{"compound": "GeSiN2O", "space_group": "Cm", "method": "SevenNet-0 (machine-learned potential)", "volume [Å³/atom]": 13.1}
{"compound": "MgSiO3 ilmenite", "method": "SevenNet-0 (machine-learned potential)", "volume [Å³/atom]": 9.1, "lab value": "volume 8.75 Å³/atom (diffraction)"}